formula & symmetry & system & method & result & lab value \\
\hline
Ni9Fe2Mn & Cmmm & biaxially strained by +0.8% in the (001) plane & DFT (PBEsol) & unit cell dimension a 4.987 Å; cell parameter along the b axis 14.96 Å; unit cell dimension c 3.463 Å; ρ 8.934 g cm⁻³; mean nearest-neighbour (NN) spacing 2.459 Å; minimum distance from Mn to its nearest neighbors 2.487 Å & - \\
Ba2CaHf3O9 & Amm2 & +2.4% uniaxial strain along [100] & DFT (PBE) & unit cell dimension a 4.263 Å; cell parameter along the b axis 5.870 Å; unit cell dimension c 17.66 Å; ρ 7.470 g cm⁻³; mean nearest-neighbour (NN) spacing 2.209 Å; minimum distance from Ba to its nearest neighbors 2.887 Å & - \\
Ga5AlN5P & P3m1 & +3% biaxial strain in the (0001) plane & DFT (PBE) & unit cell dimension a 3.398 Å; unit cell dimension c 16.19 Å; ρ 4.888 g cm⁻³; mean nearest-neighbour (NN) spacing 2.011 Å; minimum distance from N to its nearest neighbors 1.973 Å; maximum first-shell N–neighbour separation r_max 2.047 Å & - \\
CoMnSc12Te4 & P-62m & - & DFT (PBEsol) & unit cell dimension a 7.624 Å; unit cell dimension c 7.489 Å; ρ 5.126 g cm⁻³; mean nearest-neighbour (NN) spacing 2.796 Å; minimum distance from Co to its nearest neighbors 2.584 Å; maximum first-shell Co–neighbour separation r_max 2.584 Å & - \\
HfSnGe2O8 & I-4m2 & - & DFT (PBE) & unit cell dimension a 6.720 Å; unit cell dimension c 6.375 Å; ρ 6.580 g cm⁻³; mean nearest-neighbour (NN) spacing 1.837 Å & - \\
CdSe2O5 & C2/c & - & DFT (PBEsol) & unit cell dimension a 8.098 Å; cell parameter along the b axis 11.35 Å; unit cell dimension c 5.919 Å; ρ 4.849 g cm⁻³; mean nearest-neighbour (NN) spacing 1.781 Å; β (conventional cell) 118.1 deg & a = 8.024, b = 11.319, c = 6.02 Å (on the paper's own axes) \\
ScSb3Se2Te4 & - & 2D sheet, in-plane uniaxial ε = +2.4%, ⊥ shortest lattice translation & DFT (PBE) & unit cell dimension a 4.147 Å; cell parameter along the b axis 7.530 Å; mean nearest-neighbour (NN) spacing 2.839 Å; vertical height h between the lowest and highest atoms 7.002 Å; minimum distance from Te to its nearest neighbors 2.863 Å; maximum first-shell Te–neighbour separation r_max 3.196 Å & - \\
Ru2MoZrN2 & P4mm & - & DFT-LDA & unit cell dimension a 2.961 Å; unit cell dimension c 8.382 Å; ρ 9.431 g cm⁻³; mean nearest-neighbour (NN) spacing 2.049 Å & - \\
cesium hexafluorosilicate (Cs2SiF6) & Fm-3m & under uniaxial strain of -1% in the [111] direction & DFT (PBEsol) & unit cell dimension a 8.842 Å; ρ 3.920 g cm⁻³; mean nearest-neighbour (NN) spacing 2.028 Å; minimum distance from F to its nearest neighbors 1.708 Å; maximum first-shell F–neighbour separation r_max 1.708 Å; ⟨ε_⊥⟩ 0.338 % & unstrained Cs2SiF6 (K2PtCl6 type (J1_1), Fm-3m): a = 8.89 Å \\
HfNiCd & P-62m & - & DFT (PBE) & unit cell dimension a 7.276 Å; unit cell dimension c 3.399 Å & - \\
Ge2SbGaTe5 & P3m1 & biaxially strained by +0.5% in the (0001) plane & rev-vdW-DF2 & unit cell dimension a 4.221 Å; unit cell dimension c 16.63 Å; ρ 6.309 g cm⁻³; mean nearest-neighbour (NN) spacing 2.935 Å; minimum distance from Ge to its nearest neighbors 2.942 Å; maximum first-shell Ge–neighbour separation r_max 3.004 Å & - \\
ordered In0.25Ga0.75Se0.75S0.25 & P3m1 & - & PBE+D3(BJ) & unit cell dimension a 3.792 Å; unit cell dimension c 15.97 Å; ρ 4.950 g cm⁻³; mean nearest-neighbour (NN) spacing 2.489 Å; minimum distance from Se to its nearest neighbors 2.486 Å; maximum first-shell Se–neighbour separation r_max 2.606 Å & - \\
ordered Ge0.25Si0.75 & R3m & biaxially strained by +1.5% in the (0001) plane & DFT (PBE) & unit cell dimension a 3.978 Å; unit cell dimension c 19.08 Å; ρ 2.988 g cm⁻³; mean nearest-neighbour (NN) spacing 2.397 Å; minimum distance from Si to its nearest neighbors 2.369 Å; maximum first-shell Si–neighbour separation r_max 2.436 Å & - \\
CuGdSrO4 & I4mm & - & DFT-LDA & unit cell dimension a 3.719 Å; unit cell dimension c 11.98 Å; ρ 7.466 g cm⁻³; mean nearest-neighbour (NN) spacing 2.032 Å & - \\
Er3Cr2GeSi2 & Cmcm & - & DFT (PBE) & unit cell dimension a 4.150 Å; cell parameter along the b axis 10.85 Å; unit cell dimension c 13.71 Å & - \\
Co3W & Pmmm & spin-paired calculation & DFT (PBEsol) & unit cell dimension a 2.556 Å; cell parameter along the b axis 3.512 Å; unit cell dimension c 5.051 Å; ρ 13.21 g cm⁻³; mean nearest-neighbour (NN) spacing 2.412 Å & - \\